First-principles data

formula & space group & case & measured & theory & remark & result \\
\hline
CrB-type CaSi & Cmcm & [100] axis strained uniaxially by -1% & - & SevenNet-0 (machine-learned potential) & - & strain energy Es 0.509 meV atom⁻¹; uniaxial normal stress (compression negative) -0.689 GPa \\
cubic perovskite BaMoO₃ & - & [001] axis strained uniaxially by -0.5% & - & OFR2 & - & electronic density of states near the Fermi level (within about 0.2 eV) 0.378 states/eV per atom; strain energy Es 0.184 meV atom⁻¹; uniaxial normal stress (compression negative) -1.010 GPa \\
monoclinic Cd₂Zr₃O₈ & C2/m & [001] axis strained uniaxially by -2.4% & - & DFT-LDA & - & theoretical VBM–CBM gap 3.2 eV \\
tetragonal Pr₂Ti₂O₅S₂ & I4/mmm & - & - & GGA-PBEsol & - & lowest zone-centre optic mode frequency (negative when imaginary) 59.70 cm-1 \\
Y2LuCrO & P4/mmm & at 15 GPa & - & HSE & - & net spin moment 0.7 μ_B/atom \\
GeGaSbSe & P3m1 & - & - & AFQMC & - & energy of cohesion 3.385 eV per atom \\
cubic ordered RuGe₀.₅Si₀.₅ & Fm-3m & - & - & HSE & - & electronic density of states near the Fermi level (within about 0.2 eV) 0.119 states/eV per atom \\
trigonal Sn₂GeSe₃ & P3m1 & -0.8% biaxial strain parallel to (11-20) & - & MACE-MPA-0 (machine-learned potential) & - & lowest zone-centre optic mode frequency (negative when imaginary) 14.46 cm-1 \\
monoclinic ordered Zr₀.₇₅Hf₀.₂₅Si & Pm & - & - & r2SCAN+SOC & - & volume per atom 17 Å3/atom \\
Ga3SiCN3 & Pm & - & - & r²SCAN & without LO-TO splitting & highest optical phonon frequency at Γ 796 cm-1 \\
ZrIn2Zn & I4/mmm & - & - & r²SCAN & - & resistivity ρ at 300 K 29 μΩ cm \\
tetragonal Ca₂TaO₄ & I4/mmm & at 2 GPa & - & r2SCAN+rVV10 & - & electronic density of states near the Fermi level (within about 0.2 eV) 0.341 states/eV per atom \\
AgCNTe & Cm & - & - & GGA-PBEsol & doubtful: it relaxed to a cell whose proportions differ from the given one's by over 8% & highest zone-center phonon frequency of the computed cell 2155 cm-1 \\
rhombohedral VMoO₂ & R-3m & - & - & AM05 & - & formation enthalpy -1.6 eV per atom \\
monoclinic PdTeO₃ & P2₁/m & - & - & PBEsol+DMFT & - & theoretical VBM–CBM gap 1.1 eV \\
monoclinic PbAg₂SiSTe₃ & Cm & - & - & r²SCAN & without LO-TO splitting & highest optical phonon frequency at Γ 480 cm-1 \\
W5Mo3 & P-4m2 & - & - & HSE & - & theoretical VBM–CBM gap 0.0 eV \\
rhombohedral BiScF₆ & R-3 & - & - & DD-r2SCANH+SOC & - & theoretical VBM–CBM gap 8.3 eV \\
KNaSn2Br6 & R3 & - & - & B3PW91 & - & theoretical VBM–CBM gap 3.5 eV \\
trigonal Fe₂Si & P-3m1 & - & - & HISS & - & theoretical VBM–CBM gap 0.0 eV \\
hexagonal IrPd & P-6m2 & - & - & HSE12 & - & volume per atom 14 Å3/atom \\
rhombohedral Pd₃TeS₄Se & R3 & - & - & SOGGA & - & electronic density of states near the Fermi level (within about 0.4 eV) 0.398 states/eV per atom \\
Tl3AsSe3 & R3m & - & - & PET-OMAD-S (machine-learned potential) & - & formation enthalpy -0.3 eV per atom \\
orthorhombic HfSi₂GeO₈ & Cmm2 & - & - & GGA-PBEsol & without LO-TO splitting & highest optical phonon frequency at Γ 882 cm-1 \\
Sr2Ge & Fm-3m & - & Sr2Ge (Pnma): volume = 33.67 Å³/atom (diffraction) & GGA-PBEsol & - & volume per atom 36 Å3/atom \\
trigonal TiVS₂Se₂ & P-3m1 & - & - & rVV10 & - & formation enthalpy -1.0 eV per atom \\
Ag3Sn & Pmm2 & - & Ag3Sn (Pmmn): volume = 18.49 Å³/atom (diffraction) & MS-B86bl & doubtful: it relaxed to a cell whose proportions differ from the given one's by over 8% & volume per atom 19 Å3/atom \\
tetragonal CuAl₃As₂Se₂ & P-4m2 & - & - & PBEsol+U & - & hole effective mass (harmonic mean over directions) 0.298 m_0 \\
triclinic CdPb₅S₂Se₄ & P1 & - & - & GGA-PBEsol & - & GH 24.92 GPa; E_Hill 64.38 GPa; isotropic Poisson ratio (VRH) 0.292; longitudinal sound speed in the polycrystalline material 3.272 km s⁻¹; S-wave velocity of the polycrystalline material 1.775 km s⁻¹ \\
tetragonal ZrRhAuZn & I-4m2 & - & - & GGA-PBEsol & without LO-TO splitting & highest optical phonon frequency at Γ 219 cm-1 \\
cubic SrInO₃ & Pm-3m & - & - & r²SCAN & - & volume per atom 14 Å3/atom \\
tetragonal Mg₈In & I4/mmm & - & - & r²SCAN & - & formation enthalpy 0.0 eV per atom \\